Relaxed structures from a DFT study of interstitial Mn in HfO2 (Pca21)

They can include metastable forms and reference structures, such as a clean host or a free molecule. Learned potentials proposed many of the starting structures, and made any amorphous part.

A periodic cell (Hf32MnO64, charge +3, atomic moments summing to 1.9 μB), relaxed in r2SCAN with forces of up to 0.22 eV/Å left:
97
Lattice="10.4923 0 0 5.2462 -10.0601 0 5.2462 0 -10.1175" pbc="T T T"
Hf 10.675 -8.858 -10.064
Hf 16.319 -8.858 -10.058
Hf 8.053 -1.331 -10.094
Hf 13.388 -1.207 -10.104
Mn 13.807 -8.653 -9.916
O 12.464 -9.762 -9.064
O 14.908 -9.94 -8.983
O 14.534 -4.881 -8.864
O 20.09 -10.021 -8.823
O 11.905 -5.182 -8.849
O 17.169 -5.165 -8.849
O 9.293 -4.8 -8.849
O 12.24 -0.061 -8.826
O 13.798 -7.352 -8.534
O 8.618 -7.221 -8.385
O 11.231 -2.807 -8.354
O 6.042 -2.721 -8.435
O 16.554 -7.81 -8.296
O 13.857 -2.25 -8.302
O 8.597 -2.162 -8.316
O 11.2 -7.829 -8.222
Hf 10.284 -6.183 -7.576
Hf 15.596 -6.181 -7.604
Hf 12.911 -3.854 -7.553
Hf 7.709 -3.845 -7.586
Hf 10.355 -1.194 -7.557
Hf 18.279 -8.799 -7.453
Hf 5.021 -1.31 -7.438
Hf 12.897 -8.697 -7.248
O 14.272 -9.933 -6.359
O 6.395 -0.118 -6.406
O 9.013 -9.941 -6.254
O 6.417 -5.233 -6.329
O 11.671 -5.227 -6.31
O 14.321 -4.861 -6.332
O 9.031 -4.847 -6.31
O 11.649 -0.158 -6.325
O 14.797 -7.347 -6.02
O 7.06 -2.82 -5.852
O 9.658 -7.273 -5.843
O 12.349 -2.863 -5.798
O 9.733 -2.21 -5.811
O 17.551 -7.852 -5.74
O 4.455 -2.228 -5.708
O 12.258 -7.825 -5.582
Hf 15.833 -8.892 -5.09
Hf 8.007 -1.208 -5.07
Hf 10.547 -8.904 -5
Hf 8.014 -6.192 -5.026
Hf 13.26 -6.138 -5.01
Hf 5.399 -3.892 -5.031
Hf 10.612 -3.863 -5.038
Hf 13.204 -1.221 -5.004
O 14.479 -9.872 -3.822
O 6.633 -5.196 -3.793
O 11.856 -5.241 -3.778
O 9.261 -4.869 -3.79
O 14.493 -4.843 -3.802
O 6.599 -0.214 -3.848
O 11.823 -0.197 -3.823
O 9.207 -9.888 -3.741
O 5.916 -7.869 -3.297
O 8.57 -7.224 -3.265
O 13.845 -7.207 -3.3
O 5.94 -2.845 -3.255
O 11.189 -2.846 -3.279
O 8.562 -2.176 -3.3
O 11.147 -7.942 -3.187
O 3.302 -2.173 -3.215
Hf 7.615 -8.906 -2.638
Hf 12.962 -8.909 -2.595
Hf 5.061 -6.201 -2.515
Hf 10.318 -6.234 -2.531
Hf 12.91 -3.867 -2.543
Hf 7.694 -3.822 -2.542
Hf 5.078 -1.186 -2.532
Hf 10.305 -1.154 -2.53
O 14.316 -9.85 -1.253
O 6.461 -5.177 -1.278
O 11.68 -5.246 -1.255
O 3.838 -4.815 -1.281
O 9.106 -4.832 -1.294
O 6.5 -0.216 -1.284
O 1.146 -0.149 -1.27
O 8.924 -9.829 -1.231
O 7.212 -7.779 -0.79
O 12.544 -7.803 -0.837
O 12.395 -2.901 -0.766
O 9.797 -2.207 -0.784
O 4.62 -7.156 -0.709
O 7.186 -2.858 -0.722
O 4.537 -2.15 -0.746
O 9.763 -7.313 -0.642
Hf 13.331 -6.141 -0.006
Hf 7.996 -5.985 -0.048
Hf 10.675 -3.857 -0.02
Hf 5.423 -3.819 -0.008

A periodic cell (Hf32MnO64, charge +3, atomic moments summing to 3.8 μB), relaxed in r2SCAN with forces of up to 0.20 eV/Å left:
97
Lattice="10.4923 0 0 5.2462 -10.0601 0 5.2462 0 -10.1175" pbc="T T T"
Hf 10.609 -8.872 -10.07
Hf 16.318 -8.819 -10.099
Hf 8.008 -1.361 -10.077
Hf 13.347 -1.215 -10.109
Mn 13.692 -8.698 -9.889
O 12.207 -9.983 -8.938
O 14.795 -9.858 -8.947
O 11.915 -5.171 -8.856
O 17.171 -5.166 -8.859
O 14.538 -4.871 -8.863
O 9.299 -4.801 -8.853
O 19.927 -9.933 -8.797
O 12.114 -0.101 -8.842
O 13.768 -7.342 -8.509
O 8.609 -7.206 -8.364
O 11.234 -2.802 -8.352
O 6.041 -2.737 -8.426
O 16.553 -7.821 -8.312
O 8.606 -2.164 -8.311
O 13.86 -2.222 -8.312
O 11.183 -7.844 -8.241
Hf 10.296 -6.184 -7.572
Hf 15.598 -6.193 -7.604
Hf 7.71 -3.852 -7.578
Hf 12.925 -3.84 -7.555
Hf 10.356 -1.177 -7.571
Hf 18.275 -8.84 -7.496
Hf 5.047 -1.248 -7.498
Hf 12.851 -8.767 -7.274
O 14.277 -9.922 -6.345
O 6.425 -5.229 -6.344
O 11.685 -5.221 -6.32
O 14.326 -4.857 -6.343
O 9.044 -4.849 -6.315
O 11.666 -0.167 -6.334
O 6.388 -0.141 -6.331
O 9.033 -9.914 -6.25
O 14.872 -7.308 -5.97
O 7.101 -7.871 -5.752
O 9.707 -7.245 -5.812
O 12.371 -2.865 -5.789
O 7.1 -2.839 -5.828
O 4.489 -2.215 -5.774
O 9.76 -2.198 -5.813
O 12.293 -7.843 -5.609
Hf 15.86 -8.89 -5.094
Hf 5.401 -3.88 -5.056
Hf 8.02 -1.209 -5.055
Hf 10.563 -8.895 -4.978
Hf 8.025 -6.203 -5.035
Hf 13.278 -6.149 -5.031
Hf 10.623 -3.865 -5.047
Hf 13.238 -1.216 -5.024
O 14.504 -9.873 -3.813
O 6.636 -5.203 -3.808
O 11.87 -5.242 -3.795
O 9.264 -4.863 -3.794
O 14.503 -4.845 -3.814
O 6.625 -0.211 -3.819
O 11.848 -0.209 -3.83
O 9.228 -9.892 -3.729
O 5.931 -7.873 -3.299
O 8.575 -7.223 -3.254
O 13.849 -7.204 -3.295
O 11.194 -2.855 -3.274
O 5.945 -2.845 -3.267
O 8.576 -2.175 -3.285
O 11.171 -7.934 -3.177
O 3.324 -2.187 -3.241
Hf 7.621 -8.914 -2.646
Hf 12.981 -8.911 -2.602
Hf 12.923 -3.88 -2.565
Hf 7.696 -3.836 -2.566
Hf 5.072 -6.198 -2.531
Hf 10.328 -6.229 -2.523
Hf 5.08 -1.199 -2.522
Hf 10.317 -1.166 -2.529
O 6.479 -5.186 -1.286
O 11.712 -5.241 -1.268
O 3.859 -4.805 -1.286
O 9.118 -4.795 -1.296
O 6.489 -0.201 -1.281
O 1.14 -0.121 -1.279
O 14.304 -9.859 -1.245
O 8.92 -9.834 -1.216
O 7.186 -7.786 -0.761
O 12.559 -7.818 -0.808
O 12.388 -2.902 -0.789
O 4.612 -7.156 -0.719
O 9.815 -7.232 -0.66
O 7.174 -2.854 -0.745
O 9.805 -2.18 -0.749
O 4.532 -2.144 -0.727
Hf 13.342 -6.124 0
Hf 8.022 -5.97 -0.046
Hf 10.678 -3.864 -0.023
Hf 5.43 -3.823 -0.009

A periodic cell (Hf32MnO64, charge +1), relaxed in r2SCAN with forces of up to 0.32 eV/Å left:
97
Lattice="10.4923 0 0 5.2462 -10.0601 0 5.2462 0 -10.1175" pbc="T T T"
Hf 10.666 -8.864 -10.1
Hf 16.138 -8.886 -10.073
Hf 13.346 -1.19 -10.113
Mn 13.726 -8.618 -9.886
O 12.277 -9.915 -9.029
O 14.787 -9.948 -8.899
O 17.155 -5.177 -8.85
O 9.282 -4.818 -8.852
O 14.534 -4.824 -8.853
O 19.963 -9.95 -8.825
O 11.893 -5.196 -8.841
O 12.107 -0.134 -8.829
O 13.83 -7.231 -8.391
O 6.009 -2.758 -8.389
O 11.185 -7.833 -8.277
O 16.52 -7.84 -8.304
O 8.596 -7.208 -8.35
O 11.221 -2.831 -8.337
O 8.597 -2.179 -8.321
O 13.834 -2.21 -8.298
Hf 10.302 -6.182 -7.581
Hf 15.581 -6.187 -7.601
Hf 12.926 -3.857 -7.567
Hf 7.705 -3.845 -7.587
Hf 10.36 -1.189 -7.562
Hf 18.249 -8.843 -7.522
Hf 5.02 -1.264 -7.481
Hf 12.91 -8.794 -7.43
O 6.41 -0.155 -6.383
O 9.036 -9.908 -6.283
O 14.298 -9.894 -6.332
O 6.437 -5.22 -6.326
O 11.683 -5.215 -6.313
O 9.052 -4.836 -6.315
O 14.32 -4.846 -6.327
O 11.677 -0.171 -6.32
O 14.961 -7.242 -5.87
O 7.131 -7.876 -5.766
O 9.731 -7.226 -5.812
O 12.376 -2.855 -5.789
O 7.107 -2.829 -5.822
O 9.758 -2.19 -5.79
O 12.339 -7.849 -5.68
O 4.49 -2.21 -5.747
Hf 15.875 -8.879 -5.079
Hf 8.026 -1.187 -5.062
Hf 10.609 -8.885 -5.03
Hf 8.028 -6.2 -5.043
Hf 13.28 -6.176 -5.032
Hf 5.414 -3.883 -5.037
Hf 10.636 -3.862 -5.044
Hf 13.237 -1.192 -5.023
O 9.255 -9.886 -3.781
O 14.506 -9.869 -3.805
O 6.657 -5.201 -3.792
O 11.886 -5.229 -3.785
O 9.28 -4.862 -3.789
O 14.524 -4.851 -3.794
O 6.635 -0.193 -3.833
O 11.866 -0.194 -3.811
O 5.928 -7.872 -3.309
O 8.58 -7.222 -3.277
O 13.832 -7.204 -3.271
O 5.952 -2.841 -3.263
O 11.193 -2.849 -3.269
O 8.566 -2.173 -3.277
O 11.173 -7.915 -3.225
O 3.316 -2.183 -3.242
Hf 7.65 -8.897 -2.578
Hf 12.955 -8.896 -2.563
Hf 5.076 -6.212 -2.512
Hf 10.303 -6.23 -2.521
Hf 12.927 -3.867 -2.537
Hf 7.696 -3.835 -2.525
Hf 5.075 -1.175 -2.535
Hf 10.314 -1.159 -2.537
O 9 -9.883 -1.264
O 14.324 -9.848 -1.252
O 6.436 -5.163 -1.274
O 11.674 -5.236 -1.257
O 3.815 -4.836 -1.272
O 9.089 -4.844 -1.28
O 1.165 -0.161 -1.289
O 6.499 -0.224 -1.282
O 7.098 -7.749 -0.872
O 12.472 -7.831 -0.801
O 1.904 -2.878 -0.76
O 4.557 -2.185 -0.761
O 9.794 -2.187 -0.762
O 9.726 -7.29 -0.683
O 4.558 -7.174 -0.716
O 7.188 -2.858 -0.712
Hf 13.297 -6.174 -0.004
Hf 8.006 -6.092 -0.008
Hf 10.665 -3.855 -0.017
Hf 5.416 -3.841 0.001
Hf 2.828 -1.264 -0.003

A periodic cell (Hf32MnO64, charge +1, atomic moments summing to 1.9 μB), relaxed in r2SCAN with forces of up to 0.23 eV/Å left:
97
Lattice="10.4923 0 0 5.2462 -10.0601 0 5.2462 0 -10.1175" pbc="T T T"
Hf 10.639 -8.874 -10.096
Hf 16.113 -8.865 -10.078
Hf 8.03 -1.245 -10.082
Mn 13.689 -8.59 -9.896
O 14.614 -9.923 -8.852
O 11.906 -5.192 -8.858
O 17.155 -5.214 -8.865
O 9.292 -4.834 -8.862
O 14.528 -4.837 -8.867
O 19.805 -9.875 -8.84
O 6.662 -0.236 -8.817
O 11.989 -0.172 -8.831
O 13.779 -7.269 -8.429
O 11.174 -7.896 -8.293
O 16.491 -7.869 -8.294
O 8.583 -7.199 -8.328
O 5.966 -2.868 -8.315
O 11.214 -2.838 -8.322
O 8.594 -2.203 -8.313
O 13.84 -2.183 -8.311
Hf 10.317 -6.202 -7.587
Hf 15.576 -6.197 -7.605
Hf 7.701 -3.87 -7.581
Hf 12.938 -3.838 -7.572
Hf 5.077 -1.193 -7.579
Hf 10.343 -1.188 -7.56
Hf 12.884 -8.917 -7.481
Hf 18.237 -8.876 -7.546
O 9.074 -9.891 -6.299
O 14.309 -9.904 -6.31
O 6.438 -5.234 -6.342
O 11.695 -5.214 -6.33
O 9.071 -4.852 -6.33
O 14.323 -4.856 -6.346
O 6.426 -0.189 -6.291
O 11.695 -0.184 -6.325
O 14.993 -7.234 -5.864
O 7.16 -7.893 -5.758
O 9.765 -7.216 -5.8
O 7.16 -2.868 -5.781
O 12.403 -2.859 -5.784
O 4.529 -2.192 -5.783
O 9.781 -2.187 -5.783
O 12.37 -7.868 -5.744
Hf 15.889 -8.887 -5.085
Hf 8.04 -6.201 -5.058
Hf 13.286 -6.192 -5.06
Hf 5.414 -3.864 -5.069
Hf 10.653 -3.863 -5.053
Hf 10.639 -8.88 -5.023
Hf 8.036 -1.194 -5.035
Hf 13.284 -1.195 -5.049
O 9.271 -9.874 -3.765
O 14.534 -9.867 -3.793
O 6.658 -5.203 -3.807
O 11.907 -5.219 -3.804
O 9.28 -4.843 -3.805
O 14.533 -4.841 -3.809
O 6.66 -0.182 -3.792
O 11.891 -0.198 -3.814
O 5.946 -7.869 -3.307
O 8.594 -7.204 -3.276
O 13.845 -7.2 -3.281
O 5.955 -2.827 -3.271
O 11.2 -2.85 -3.258
O 11.205 -7.886 -3.239
O 3.334 -2.172 -3.248
O 8.585 -2.157 -3.244
Hf 7.66 -8.88 -2.624
Hf 12.97 -8.888 -2.553
Hf 7.693 -3.828 -2.558
Hf 5.083 -6.197 -2.531
Hf 10.331 -6.203 -2.533
Hf 12.938 -3.86 -2.549
Hf 5.085 -1.178 -2.522
Hf 10.335 -1.16 -2.521
O 14.326 -9.858 -1.258
O 6.454 -5.156 -1.288
O 11.71 -5.212 -1.275
O 3.839 -4.821 -1.28
O 9.109 -4.767 -1.3
O 6.482 -0.201 -1.271
O 1.197 -0.126 -1.268
O 9 -9.811 -1.22
O 7.113 -7.731 -0.851
O 12.465 -7.841 -0.773
O 4.557 -7.182 -0.73
O 9.782 -7.172 -0.716
O 1.91 -2.861 -0.748
O 7.174 -2.85 -0.725
O 4.542 -2.151 -0.736
O 9.814 -2.146 -0.709
Hf 13.311 -6.17 -0.006
Hf 8.034 -6.012 -0.049
Hf 5.412 -3.827 0.001
Hf 10.681 -3.844 -0.01
Hf 8.067 -1.181 0.001

A periodic cell (Hf32MnO64, charge +1, atomic moments summing to 3.8 μB), relaxed in r2SCAN with forces of up to 0.11 eV/Å left:
97
Lattice="10.4923 0 0 5.2462 -10.0601 0 5.2462 0 -10.1175" pbc="T T T"
Hf 10.629 -8.875 -10.097
Hf 16.132 -8.905 -10.114
Hf 18.549 -6.171 -10.108
Hf 10.656 -3.829 -10.105
Hf 15.934 -3.848 -10.112
Hf 8.057 -1.233 -10.085
Hf 13.328 -1.191 -10.112
Mn 13.626 -8.53 -9.91
O 14.613 -9.92 -8.868
O 9.283 -4.833 -8.851
O 14.523 -4.824 -8.856
O 19.803 -9.874 -8.841
O 11.894 -5.192 -8.838
O 17.15 -5.211 -8.849
O 6.683 -0.2 -8.808
O 11.979 -0.177 -8.847
O 11.169 -7.885 -8.28
O 16.48 -7.88 -8.31
O 8.577 -7.194 -8.308
O 13.784 -7.211 -8.28
O 5.968 -2.858 -8.309
O 11.212 -2.841 -8.305
O 8.591 -2.2 -8.304
O 13.837 -2.175 -8.293
Hf 18.224 -8.877 -7.553
Hf 10.31 -6.191 -7.573
Hf 15.565 -6.211 -7.593
Hf 7.696 -3.868 -7.573
Hf 12.942 -3.839 -7.561
Hf 5.081 -1.185 -7.576
Hf 10.332 -1.192 -7.559
Hf 12.851 -8.877 -7.412
O 9.068 -9.888 -6.31
O 14.296 -9.901 -6.314
O 6.444 -5.233 -6.322
O 11.7 -5.22 -6.312
O 9.072 -4.847 -6.317
O 14.329 -4.841 -6.324
O 6.411 -0.177 -6.276
O 11.691 -0.187 -6.331
O 7.16 -7.897 -5.761
O 9.768 -7.209 -5.783
O 15.003 -7.225 -5.818
O 7.157 -2.864 -5.774
O 12.401 -2.867 -5.771
O 4.534 -2.188 -5.777
O 9.782 -2.184 -5.767
O 12.367 -7.871 -5.694
Hf 15.889 -8.892 -5.083
Hf 5.415 -3.865 -5.054
Hf 13.288 -1.199 -5.059
Hf 10.619 -8.877 -5.004
Hf 8.035 -6.203 -5.049
Hf 13.299 -6.178 -5.04
Hf 10.654 -3.866 -5.041
Hf 8.034 -1.198 -5.029
O 9.254 -9.884 -3.794
O 14.53 -9.874 -3.794
O 6.662 -5.217 -3.789
O 11.903 -5.228 -3.784
O 9.28 -4.852 -3.793
O 14.539 -4.852 -3.791
O 6.653 -0.186 -3.788
O 11.884 -0.216 -3.814
O 5.945 -7.886 -3.312
O 8.597 -7.218 -3.264
O 13.843 -7.202 -3.259
O 5.962 -2.843 -3.256
O 3.338 -2.184 -3.253
O 11.193 -7.905 -3.201
O 11.199 -2.862 -3.239
O 8.589 -2.159 -3.232
Hf 7.66 -8.903 -2.632
Hf 12.981 -8.896 -2.555
Hf 5.092 -6.213 -2.511
Hf 10.325 -6.206 -2.516
Hf 12.947 -3.863 -2.531
Hf 7.69 -3.835 -2.541
Hf 5.078 -1.169 -2.527
Hf 10.341 -1.166 -2.515
O 9.09 -9.858 -1.29
O 14.351 -9.856 -1.26
O 6.45 -5.154 -1.27
O 11.708 -5.227 -1.256
O 3.839 -4.828 -1.265
O 9.113 -4.785 -1.289
O 6.526 -0.23 -1.277
O 1.232 -0.137 -1.255
O 7.051 -7.722 -0.886
O 12.468 -7.866 -0.755
O 4.537 -7.182 -0.708
O 9.777 -7.194 -0.66
O 1.921 -2.866 -0.732
O 7.189 -2.866 -0.699
O 4.556 -2.158 -0.727
O 9.825 -2.149 -0.703
Hf 8.029 -6.007 -0.018

A periodic cell (Hf32MnO64, charge -1), relaxed in r2SCAN with forces of up to 0.33 eV/Å left:
97
Lattice="10.4923 0 0 5.2462 -10.0601 0 5.2462 0 -10.1175" pbc="T T T"
Hf 16.08 -8.879 -10.075
Hf 18.572 -6.199 -10.107
Hf 10.634 -3.801 -10.102
Hf 15.934 -3.841 -10.107
Hf 7.992 -1.089 -10.065
Hf 10.855 -8.888 -10.026
Mn 13.711 -8.503 -9.973
O 14.573 -9.887 -8.857
O 19.773 -9.855 -8.85
O 17.148 -5.242 -8.853
O 11.873 -5.207 -8.83
O 9.275 -4.822 -8.844
O 14.509 -4.822 -8.849
O 11.951 -0.207 -8.826
O 6.508 -0.429 -8.731
O 13.826 -7.236 -8.386
O 16.49 -7.885 -8.284
O 8.571 -7.181 -8.285
O 11.194 -2.854 -8.287
O 8.574 -2.185 -8.282
O 13.81 -2.184 -8.3
O 11.153 -7.898 -8.222
O 5.91 -2.945 -8.244
Hf 12.867 -8.955 -7.61
Hf 18.24 -8.895 -7.571
Hf 10.305 -6.186 -7.564
Hf 15.566 -6.198 -7.599
Hf 7.684 -3.859 -7.577
Hf 12.931 -3.851 -7.564
Hf 5.029 -1.213 -7.556
Hf 10.318 -1.179 -7.569
O 9.076 -9.896 -6.306
O 14.317 -9.893 -6.338
O 6.445 -5.242 -6.313
O 11.692 -5.214 -6.306
O 14.315 -4.86 -6.323
O 9.069 -4.845 -6.314
O 6.431 -0.206 -6.273
O 11.705 -0.195 -6.332
O 7.179 -7.904 -5.769
O 12.403 -7.875 -5.756
O 9.78 -7.205 -5.774
O 15.019 -7.217 -5.834
O 7.167 -2.875 -5.753
O 12.408 -2.862 -5.768
O 9.791 -2.177 -5.764
O 4.524 -2.209 -5.737
Hf 15.899 -8.89 -5.101
Hf 8.032 -1.172 -5.055
Hf 10.68 -8.874 -5.035
Hf 8.041 -6.21 -5.048
Hf 13.294 -6.216 -5.037
Hf 5.421 -3.878 -5.034
Hf 10.662 -3.858 -5.036
Hf 13.288 -1.189 -5.039
O 9.294 -9.885 -3.8
O 14.536 -9.87 -3.817
O 6.686 -5.208 -3.773
O 11.926 -5.209 -3.783
O 14.56 -4.86 -3.774
O 9.293 -4.845 -3.793
O 6.673 -0.179 -3.78
O 11.891 -0.199 -3.82
O 5.941 -7.872 -3.344
O 8.614 -7.216 -3.285
O 11.222 -7.883 -3.24
O 13.85 -7.205 -3.248
O 11.194 -2.855 -3.244
O 5.95 -2.829 -3.243
O 3.325 -2.173 -3.235
O 8.575 -2.159 -3.245
Hf 7.672 -8.881 -2.596
Hf 12.989 -8.899 -2.534
Hf 5.106 -6.232 -2.48
Hf 10.33 -6.205 -2.522
Hf 7.693 -3.823 -2.518
Hf 12.938 -3.847 -2.497
Hf 5.071 -1.162 -2.506
Hf 10.326 -1.154 -2.527
O 14.351 -9.881 -1.289
O 9.072 -9.805 -1.28
O 11.708 -5.218 -1.256
O 6.423 -5.111 -1.263
O 3.828 -4.83 -1.253
O 9.102 -4.791 -1.284
O 1.218 -0.179 -1.305
O 6.51 -0.212 -1.27
O 7.089 -7.663 -0.986
O 12.472 -7.858 -0.76
O 4.578 -7.195 -0.677
O 9.804 -7.181 -0.72
O 1.894 -2.839 -0.716
O 7.168 -2.833 -0.694
O 9.798 -2.165 -0.71
O 4.521 -2.131 -0.717
Hf 8.011 -6.061 -0.003
Hf 8.084 -1.146 -0.004

A periodic cell (Hf32MnO64, charge -1, atomic moments summing to 2 μB), relaxed in r2SCAN with forces of up to 0.21 eV/Å left:
97
Lattice="10.4923 0 0 5.2462 -10.0601 0 5.2462 0 -10.1175" pbc="T T T"
Hf 16.047 -8.899 -10.101
Hf 18.558 -6.2 -10.108
Hf 13.281 -6.023 -10.113
Hf 10.637 -3.809 -10.099
Hf 15.939 -3.838 -10.107
Hf 8.014 -1.12 -10.076
Hf 10.804 -8.884 -10.025
Mn 13.579 -8.492 -10.009
O 14.54 -9.89 -8.858
O 17.143 -5.239 -8.853
O 14.51 -4.805 -8.85
O 19.756 -9.858 -8.85
O 11.874 -5.208 -8.826
O 9.272 -4.828 -8.845
O 11.926 -0.21 -8.84
O 6.521 -0.428 -8.74
O 16.468 -7.896 -8.297
O 8.56 -7.18 -8.282
O 13.821 -7.18 -8.301
O 11.193 -2.858 -8.283
O 8.577 -2.193 -8.288
O 13.808 -2.179 -8.293
O 11.137 -7.908 -8.211
O 5.913 -2.944 -8.243
Hf 12.868 -8.942 -7.59
Hf 18.222 -8.896 -7.583
Hf 10.303 -6.185 -7.562
Hf 15.557 -6.209 -7.595
Hf 7.682 -3.864 -7.577
Hf 12.933 -3.85 -7.558
Hf 5.037 -1.207 -7.562
Hf 10.314 -1.181 -7.572
O 9.076 -9.892 -6.317
O 14.319 -9.893 -6.335
O 6.451 -5.24 -6.309
O 11.694 -5.213 -6.304
O 9.072 -4.843 -6.315
O 14.322 -4.847 -6.313
O 6.434 -0.201 -6.274
O 11.706 -0.199 -6.336
O 7.181 -7.905 -5.777
O 9.783 -7.2 -5.77
O 15.033 -7.21 -5.805
O 7.172 -2.873 -5.754
O 12.412 -2.863 -5.763
O 9.793 -2.176 -5.764
O 12.406 -7.874 -5.744
O 4.533 -2.202 -5.738
Hf 15.903 -8.894 -5.101
Hf 8.04 -6.208 -5.054
Hf 8.037 -1.173 -5.053
Hf 10.679 -8.87 -5.04
Hf 13.303 -6.213 -5.036
Hf 5.425 -3.88 -5.035
Hf 10.665 -3.856 -5.034
Hf 13.295 -1.186 -5.047
O 9.292 -9.882 -3.816
O 14.541 -9.87 -3.813
O 6.691 -5.216 -3.772
O 11.932 -5.209 -3.783
O 14.568 -4.865 -3.768
O 9.294 -4.843 -3.795
O 6.674 -0.181 -3.782
O 11.896 -0.205 -3.819
O 5.95 -7.878 -3.349
O 8.616 -7.212 -3.286
O 11.219 -7.886 -3.235
O 13.852 -7.205 -3.239
O 11.201 -2.857 -3.236
O 5.962 -2.843 -3.245
O 3.335 -2.174 -3.239
O 8.587 -2.156 -3.241
Hf 7.684 -8.877 -2.614
Hf 12.987 -8.898 -2.531
Hf 5.114 -6.24 -2.473
Hf 10.335 -6.201 -2.526
Hf 12.953 -3.851 -2.502
Hf 7.696 -3.822 -2.525
Hf 5.084 -1.159 -2.521
Hf 10.338 -1.151 -2.52
O 9.138 -9.853 -1.313
O 14.359 -9.879 -1.288
O 11.713 -5.218 -1.259
O 6.436 -5.116 -1.259
O 3.833 -4.834 -1.251
O 9.114 -4.778 -1.288
O 1.249 -0.169 -1.293
O 6.521 -0.219 -1.274
O 7.032 -7.652 -0.996
O 12.45 -7.868 -0.751
O 4.55 -7.194 -0.675
O 9.791 -7.169 -0.727
O 1.906 -2.848 -0.713
O 7.178 -2.841 -0.691
O 9.809 -2.154 -0.701
O 4.532 -2.15 -0.72
Hf 8.079 -1.15 -0.002

A periodic cell (Hf32MnO64, charge -3), relaxed in r2SCAN with forces of up to 0.28 eV/Å left:
97
Lattice="10.4923 0 0 5.2462 -10.0601 0 5.2462 0 -10.1175" pbc="T T T"
Hf 16.021 -8.876 -10.094
Hf 18.56 -6.209 -10.1
Hf 10.635 -3.815 -10.093
Hf 10.977 -8.867 -10.03
Hf 13.272 -6.213 -9.934
O 19.766 -9.855 -8.889
O 14.495 -9.83 -8.939
O 11.91 -0.208 -8.855
O 11.832 -5.216 -8.791
O 17.146 -5.232 -8.836
O 9.255 -4.808 -8.829
O 14.524 -4.788 -8.813
O 6.532 -0.399 -8.761
O 16.425 -7.889 -8.282
O 8.541 -7.16 -8.256
O 5.926 -2.919 -8.271
O 11.203 -2.847 -8.269
O 8.583 -2.166 -8.292
O 13.813 -2.167 -8.279
O 11.094 -7.919 -8.117
O 13.769 -6.939 -7.912
Hf 12.925 -8.801 -7.688
Hf 18.232 -8.9 -7.611
Hf 12.947 -3.86 -7.557
Hf 7.684 -3.838 -7.582
Hf 5.057 -1.175 -7.586
Hf 10.304 -1.151 -7.617
Hf 10.295 -6.167 -7.543
Hf 15.589 -6.158 -7.522
O 14.352 -9.853 -6.403
O 11.737 -0.203 -6.374
O 9.095 -9.864 -6.349
O 6.479 -5.2 -6.272
O 11.709 -5.203 -6.287
O 9.077 -4.825 -6.303
O 14.365 -4.766 -6.252
O 6.47 -0.167 -6.31
O 7.201 -7.901 -5.807
O 12.424 -2.861 -5.759
O 7.172 -2.842 -5.776
O 9.809 -2.151 -5.786
O 12.44 -7.884 -5.668
O 9.805 -7.172 -5.74
O 15.107 -7.159 -5.705
O 4.569 -2.163 -5.737
Hf 10.696 -8.87 -5.063
Hf 15.928 -8.903 -5.118
Hf 13.309 -1.174 -5.068
Hf 8.037 -1.137 -5.108
Hf 8.054 -6.216 -5.032
Hf 13.345 -6.211 -5.027
Hf 5.432 -3.85 -4.992
Hf 10.673 -3.843 -5.034
O 9.305 -9.909 -3.859
O 14.514 -9.868 -3.869
O 11.867 -0.255 -3.86
O 11.948 -5.221 -3.778
O 9.315 -4.856 -3.788
O 6.669 -0.199 -3.802
O 6.724 -5.224 -3.742
O 14.603 -4.886 -3.73
O 5.923 -7.913 -3.384
O 8.622 -7.24 -3.304
O 3.336 -2.21 -3.274
O 8.557 -2.194 -3.297
O 11.197 -7.912 -3.21
O 13.845 -7.201 -3.191
O 5.966 -2.859 -3.221
O 11.191 -2.889 -3.24
Hf 7.663 -8.908 -2.568
Hf 10.289 -1.174 -2.577
Hf 12.969 -8.902 -2.542
Hf 10.306 -6.214 -2.519
Hf 7.712 -3.853 -2.463
Hf 12.957 -3.871 -2.494
Hf 5.077 -1.169 -2.534
Hf 5.158 -6.288 -2.424
O 9.137 -9.936 -1.371
O 14.299 -9.932 -1.354
O 1.146 -0.273 -1.354
O 9.1 -4.854 -1.258
O 6.493 -0.212 -1.276
O 11.701 -5.26 -1.248
O 6.397 -5.081 -1.241
O 3.812 -4.856 -1.232
O 6.992 -7.561 -1.137
O 12.46 -7.88 -0.732
O 9.771 -7.219 -0.72
O 12.369 -2.881 -0.732
O 7.165 -2.826 -0.676
O 4.513 -2.182 -0.733
O 9.764 -2.209 -0.739
O 4.564 -7.2 -0.626
Mn 8.311 -8.595 -0.15
Hf 10.663 -3.87 -0.006
Hf 2.723 -1.11 0.001
Hf 8.085 -1.14 -0.019
